DFT results

| compound | space group | method | result | observed |
|---|---|---|---|---|
| tetragonal Tl2K3Cl5 | P4/mmm | r2SCAN+rVV10 | total magnetic moment per atom 0.00 μB/atom | - |
| tetragonal InHg4Cu3Pd2 | P4/mmm | GGA-PBEsol | formation energy -0.09 eV atom⁻¹ | - |
| tetragonal AlAsO4 | I-4 | a calculation of effective masses (r2SCAN on HSE06's structure, without spin-orbit coupling) | minimum eigenvalue of the hole effective-mass tensor 8.75 mₑ; m_h* along the heaviest direction 11.38 mₑ; vertical energy spacing from the valence band edge to the next band below 0.00 eV; smallest r²SCAN direct gap between the first and second conduction bands near the band edge 3.89 eV; smallest energy separation to the next band among states near the valence band maximum 0.00 eV | - |
| Ti5CuSb3 | P63/mcm | GGA-PBEsol | fully quasi-harmonic average linear thermal expansivity at 300 K using the PBEsol functional 11.1 ×10⁻⁶ K⁻¹; magnitude ratio of negative to positive mode contributions to the CTE at 300 K (PBEsol) 0.0 % | - |
| hexagonal AlYGe | P63/mmc | r²SCAN | calculated band gap 0.00 eV | - |
| tetragonal TiMg3C | P4/mmm | r²SCAN | formation energy -0.20 eV atom⁻¹ | - |
| orthorhombic CdNO3Cl | Pnma | r2SCAN+rVV10 | crystal density 3.70 g/cm^3; cohesive energy of the solid 3.43 eV atom⁻¹ | - |
| Sr2SiP4 | I-42d | r²SCAN | total magnetic moment per atom 0.00 μB/atom | - |
| LaMgO(BO3) | Pnma | HSE06 | static dielectric constant ε_0 14.4 | - |
| triclinic Si8BAs | P1 | PBEsol, at 300 K with vibrations | mean atomic volume at T = 300 K from the PBEsol functional with lattice vibrations 18.52 A^3/atom | - |
| tetragonal NaGe | P4/mmm | r2SCAN, for the best-conducting or the mean polarisation | lowest plasmon energy for the electric field along the most conductive direction or averaged over directions 3.95 eV | - |
| hexagonal Sc3B4S | P-6m2 | r²SCAN | total magnetic moment per atom 0.00 μB/atom | - |
| monoclinic Ca3GeSe2S2 | Cm | r²SCAN | minimum eigenvalue of the hole effective-mass tensor 0.13 mₑ; m_h* along the heaviest direction 0.50 mₑ; valence-band DOS effective mass 0.27 mₑ; vertical energy spacing from the valence band edge to the next band below 2.29 eV; smallest energy separation to the next band among states near the valence band maximum 2.20 eV; energy separation between the VBM and the opposite-spin valence band edge 0.00 eV | - |
| hexagonal VScB4 | P6/mmm | r²SCAN | electrical resistivity at 300 K 10.9 μΩ cm | - |
| orthorhombic ordered CaGe0.5Si0.5 | Amm2 | r²SCAN | lowest Drude plasma frequency in any crystal direction 1.99 eV; highest Drude plasma frequency along any direction 3.29 eV; rms group velocity of electrons at the Fermi energy 4.53 10⁵ m/s; resistivity × mean free path (ρλ) 31.6 10⁻¹⁶ Ω m²; resistivity–mean free path product along the most favorable axis 22.4 10⁻¹⁶ Ω m²; highest ρλ among the transport axes 52.2 10⁻¹⁶ Ω m² | - |
| Ba3ZrO5 | Amm2 | r²SCAN | volume per atom 18.2 A^3/atom | - |
| rhombohedral NaClO3 | R3m | r²SCAN | crystal density 2.44 g/cm^3; formation energy with respect to competing phases 172 meV per atom; cohesive energy of the solid 2.86 eV atom⁻¹ | NaClO3 (FeSi type, P213): density 2.49 g/cm³ |
| tetragonal BaK3HTe2 | I4mm | DD-r2SCANH with spin-orbit coupling | calculated band gap 3.32 eV | - |
| rhombohedral TlCsGe2I6 | R3 | r2SCAN+rVV10, averaged at 300 K | ⟨m_h*⟩ 0.17 mₑ | - |
| monoclinic Pt3Pb2O8 | C2/m | r²SCAN | volume per atom 14.8 A^3/atom | - |
| tetragonal AgPdTh | I4/mmm | GGA-PBE | total magnetic moment per atom 0.00 μB/atom | - |
| MgIrBi | F-43m | r2SCAN, from the optical spectrum | intraband plasma energy ħω_p 5.62 eV | - |
| cubic PtLi | Pm-3m | r²SCAN | volume per atom 12.5 A^3/atom | PtLi (P-6m2): volume 13.62 Å³/atom (diffraction) |
| palladosilicide (Pd2Si) | - | LDA | calculated band gap 0.00 eV | band gap 0 eV (a metal, no gap) |